GeSb2Te4 (R-3m): theory against experiment

Lattice constant a
- calculated, r²SCAN: 4.295 Å
- calculated, r²SCAN+rVV10: 4.269 Å
- calculated, PBEsol: 4.246 Å
- expt.: 4.252 Å (21-layer polytype, powder, X-ray diffraction)
- expt.: 4.24 Å (stable, layered)
- expt.: 4.25 Å (trigonal)

Lattice constant c
- calculated, PBEsol: 38.82 Å
- calculated, r²SCAN: 39.25 Å
- calculated, r²SCAN+rVV10: 39.03 Å
- expt.: 41.13 Å (21-layer polytype, powder, X-ray diffraction)

Density
- calculated, HSE06+D3: 6.78 g/cm³
- calculated, PBEsol: 6.793 g/cm³
- calculated, r²SCAN+rVV10: 6.682 g/cm³
- calculated, r²SCAN: 6.566 g/cm³
- expt.: 6.467 g/cm³ (stable, layered, calculated from lattice parameters)

Formation energy
- calculated, PBE: -0.018 eV/atom
- calculated, r²SCAN+rVV10: 0.027 eV/atom
- calculated, PET-OMat-S (machine-learned potential): 0.012 eV/atom
- calculated, SevenNet-l3i5 (machine-learned potential): -0.019 eV/atom
- calculated, rev-vdW-DF2: -0.012 eV/atom
- calculated, r²SCAN: 0.041 eV/atom
- calculated, PBEsol: -0.012 eV/atom
- calculated, PET-OMAD-S (machine-learned potential): -0.026 eV/atom
- calculated, HSE06+D3: -0.115 eV/atom
- calculated, LAK: 0.127 eV/atom
- calculated, PET-MAD-S 1.6 (machine-learned potential): 0.033 eV/atom
- calculated, rVV10: 0.004 eV/atom
- expt.: -79.14 kJ/mol, or -0.1172 eV/atom (formation enthalpy, layered tetradymite-like, 298 K, silver-saturated, extrapolated from 455-505 K, EMF of galvanic cells)